Computed values

When scheelite-type PbMoO4 (at 12 GPa) is calculated with DFT-PBEsol, the volume is 13 Å³/atom. As measured, PbMoO4 (I41/a) at ambient pressure has a volume of 14.88 Å³/atom (diffraction).